Formula & Symmetry & Case & Theory & Remark & Work function [eV] & lab value \\
\hline
TaSi$_{2}$ & P6$_{4}$22, no. 181 & (0001) surface & rev-vdW-DF2 & not checked against measurements & 4.45 & TaSi2 (P6222): work function 4.71 eV (298 K) \\
VAl$_{3}$ & I4/mmm, no. 139 & (211) surface, outer planes as cut: Al/Al/V/Al at depths of 0.0/0.4/0.8/1.2 Å, axes: 3.8 × 3.8 × 8.3 Å & rev-vdW-DF2 & not checked against measurements & 4.62 & - \\
NiSi & Pnma, no. 62 & (100) surface, outer planes as cut: Ni/Ni/Si/Si at depths of 0.0/0.1/1.0/1.7 Å, axes: 5.2 × 3.4 × 5.6 Å & optB88-vdW//rev-vdW-DF2 & not checked against measurements & 5.00 & NiSi (Pnma): work function 4.7 eV \\
NiAl & Pm$\bar{3}$m, no. 221 & crystal surface cut parallel to the (5 $\bar{1}$ 1) plane, unreconstructed, vicinal to Al-ended (100), second lowest-energy edge termination in PBEsol at midway chemical potentials, whose least coordinated atom is Al with 6 neighbours, stoichiometric & RPBE on rescaled PBEsol geometries & not checked against measurements & 3.90 & - \\
Mo$_{5}$Si$_{3}$ & I4/mcm, no. 140 & (110) surface, outer planes as cut: Mo2Si2/Mo2/Si/Mo2 at depths of 0.0/1.4/2.3/2.4 Å, axes: 9.7 × 9.7 × 4.9 Å & RPBE//rev-vdW-DF2 & not checked against measurements & 4.46 & - \\
IrSi & Pnma, no. 62 & (111) surface, outer planes as cut: Ir/Ir/Si/Ir at depths of 0.0/0.2/1.1/1.3 Å, axes: 5.6 × 3.3 × 6.3 Å & rev-vdW-DF2 & not checked against measurements & 5.13 & IrSi (Pnma): work function 5.08 eV (photoemission in UHV) \\
1 ML pseudomorphic Mo/Ta(110) & - & - & RPBE & the added element's arrangement is assumed & 4.25 & - \\
Mo & Im$\bar{3}$m, no. 229 & crystal surface cut parallel to the (4 3 $\bar{1}$) plane, unreconstructed, vicinal to (110) & r2SCAN+rVV10 on rescaled PBEsol geometries & not checked against measurements & 4.43 & - \\
Rh & Fm-3m & (223) surface, unreconstructed, vicinal to (111) & LDA on rescaled PBEsol geometries & not checked against measurements & 5.36 & Rh (fcc, Fm-3m): work function 4.8 eV (photoelectric) \\
TiN & Fm-3m & (201) surface, unreconstructed, vicinal to (100) & r2SCAN+rVV10 on rescaled PBEsol geometries & not checked against measurements & 2.97 & TiN (Fm-3m): work function 3.74 eV (approximate value) \\
Cu(111) with Si in a quarter of its top layer & - & - & r2SCAN+rVV10 & the added element's arrangement is assumed & 4.91 & - \\
PtAl2 & Fm-3m & (211) surface & RPBE//rev-vdW-DF2 & not checked against measurements; the surface reconstructs far from this termination & 4.17 & - \\
CuAl$_{2}$ & I4/mcm, no. 140 & (100) surface, outer planes as cut: Al2/Al2/Cu2/Al2 at depths of 0.0/1.1/2.1/3.0 Å, axes: 6.0 × 6.0 × 4.9 Å & optB88-vdW//rev-vdW-DF2 & not checked against measurements & 4.51 & - \\
RuAl & Pm$\bar{3}$m, no. 221 & (501) surface, unreconstructed, vicinal to Al-ended (100), second lowest-energy edge termination in PBEsol at midway chemical potentials, whose least coordinated atom is Al with 8 neighbours, with 0.5 fewer Al atoms per period than the crystal and its terraces would have & DFT (PBEsol) & not checked against measurements & 3.75 & - \\
ZrAl$_{3}$ & I4/mmm, no. 139 & (103) surface, outer planes as cut: Zr/Al/Zr/Al at depths of 0.0/0.5/0.9/1.3 Å, axes: 4.0 × 4.0 × 17.3 Å & r2SCAN+rVV10//rev-vdW-DF2 & not checked against measurements & 3.42 & ZrAl3 (phase not stated): work function 3.31 eV (1400 K, approximate) \\
Rh$_{2}$Si & Pnma, no. 62 & (011) surface, outer planes as cut: Rh2/Rh2/Rh2/Rh2 at depths of 0.0/0.9/1.3/2.2 Å, axes: 5.5 × 3.9 × 7.4 Å & rev-vdW-DF2 & not checked against measurements & 4.71 & - \\